Calculated properties

## Mg2Cl3Br in P-6m2, (11-20) surface, 10.8 Å film
revTPSS results
electron affinity: 3.3 eV

## BN, sheet
r2SCAN meta-GGA results
lattice constant a: 2.500 Å
height between the outermost atoms: 0.000 Å

## SnGeSb2Te5 in Cm, Br substituting for Te (site 2 of 5), 1 in 20
r2SCAN meta-GGA results
substitution energy: -0.8 eV

## Si2Ge3C3 in R3m, rhombohedral
SCAN results
energy of formation: 0.5 eV/atom

## Hf3C2N in Immm, (001) surface, 19.4 Å film
DFT (PBEsol) results
calculated band gap: 0.0 eV

## TiTaAl6 in Cmmm, orthorhombic
r2SCAN meta-GGA results
density of states within about 0.4 eV of the Fermi level: 0.298 states/eV per atom

## In5GaP6(10-10) in P31m, trigonal, 12.5 Å thick film
HSE06@PBE results
calculated smallest direct gap: 1.800 eV

## ordered AlTe0.375Se0.375S0.25 in Pm, monoclinic
r2SCAN meta-GGA results
hole mass (harmonic mean over directions): 0.338 m_e

## Nb6Fe7 in R-3m, rhombohedral
optB86b-vdW results
density of states within about 0.4 eV of the Fermi level: 1.226 states/eV per atom
spin polarisation near the Fermi level: -7.03 %
largest spin moment on one atom: 1.171 μB

## HfZrGe2 in Pmmn, (100) surface, 4.0 Å film
DFT (PBE) results
surface energy: 1.6 J/m2

## PtSe2, 2D sheet
r2SCAN meta-GGA results
remark: doubtful: the average over energy may be far from the value at the Fermi level itself, and can even change the other way
density of states within about 0.4 eV of the Fermi level: 0.005 states/eV per atom

## defect chalcopyrite ZnAl2Se4, Ge_Al (site 1 of 2), 1 out of 10
DFT (PBE) results
lattice constant a: 5.628 Å
lattice constant c: 11.08 Å
mean distance from the doped site to its 4 nearest neighbours: 2.571 Å
change in volume per atom: 0.803 %

## hcp Au in P63/mmc, (0001) surface, 12.2 Å film
DFT (PBEsol) results
calculated band gap: 0.0 eV
measured: bulk Au (Fm-3m): band gap = 0 eV (a metal, no gap)

## YMn6Sn4Ge2 in P6/mmm
PW91 results
net moment: 0.9 μB/atom
measured: saturation moment per atom = 0.9846 μB (hexagonal, Ge on 2c, single crystal, 1.8 K, DC magnetization)

## IrPt(0 1 0) in Pmmn, orthorhombic, 5.8 Å thick film
DFT (PBE) results
density of states within about 0.2 eV of the Fermi level: 1.522 states/eV per atom

## AlBN2 in Amm2, orthorhombic
r²SCAN+rVV10 results
volume: 11 Å³/atom

## Zn3Pb in Pm-3m, cubic
DFT (PBE) results
bulk modulus: 45 GPa

## ordered Ba0.5Ca0.5SnO3 in I-42m, tetragonal
DFT (PBE) results
energy of formation: -2.1 eV/atom

## alpha-SnO in P4/nmm, neutral O vacancy, under -0.75% of biaxial strain in the (001) plane, 32-atom cell, O-rich
MACE-MPA-0 (machine-learned potential) results
remark: doubtful: it includes the strain energy of another functional's geometry
defect formation energy: 3.8 eV

## K2CaC2O6 in R-3m, rhombohedral, Ba_K, 1 out of 8
DFT (PBEsol) results
remark: doubtful: it includes the strain energy of another functional's geometry
substitution energy: 0.8 eV

## Ta6NbRu5Cu2 in Pm, monoclinic, Ru_Cu^0 (13-fold site), 28-atom supercell, referenced to the pure elements
PET-OMat-S (machine-learned potential) results
defect formation energy: -0.9 eV

## perovskite CsCdF3
r2SCAN meta-GGA results
lattice constant a: 4.487 Å
measured: a = 4.465 Å (295 K, X-ray diffraction)

## ordered Mg0.5Zn0.5SnO3 in R3, rhombohedral, V_Sn^0 (site 1 of 2), 40 atoms/cell
r2SCAN meta-GGA results
net spin moment of the cell: 4 μB
largest spin moment on one atom: 0.641 μB

## zinc blende GaBi in F-43m, cubic
DFT (PBEsol) results
volume: 32 Å³/atom

## rhombohedral WS2, 2D sheet, 3-layer
DFT (PBE) results
remark: doubtful
electron affinity: 4.0 eV

## ordered CuIn0.5Al0.5O2 in C2/m, monoclinic
DFT (PBEsol) results
mean electron mass: 0.53 m_e

## BiSbSe2Te, P_Te in a sheet, 1 out of 7
r2SCAN meta-GGA results
substitution energy: 1.2 eV

## K3NbO8 in I-42m, tetragonal
r2SCAN meta-GGA results
lattice constant a: 6.816 Å
lattice constant c: 7.744 Å
measured: a = 6.803 Å (powder X-ray diffraction)

## WCr2P3 in P-6m2, hexagonal, W_Cr^0, 24-atom supercell, referenced to the pure elements
DFT (PBE) results
defect formation energy: 0.3 eV

## chalcopyrite LiInTe2 in I-42d, neutral Li-on-In antisite, 32-atom cell
DFT (PBEsol) results
net spin moment of the cell: 0.011 μB
largest spin moment on one atom: 0.001 μB

## Al13Ge2P12As3 in Cm, monoclinic, dopants on nearby sites
CHGNet 0.3.0+D3(BJ) (machine-learned potential) results
interaction energy of the pair (negative for attraction): 0.000 eV

## Nb4CN2(1 0 0) in I-4m2, tetragonal, 8.8 Å thick film
r²SCAN+SOC results
remark: doubtful: it includes the strain energy of another functional's geometry
surface energy: 1.7 J/m2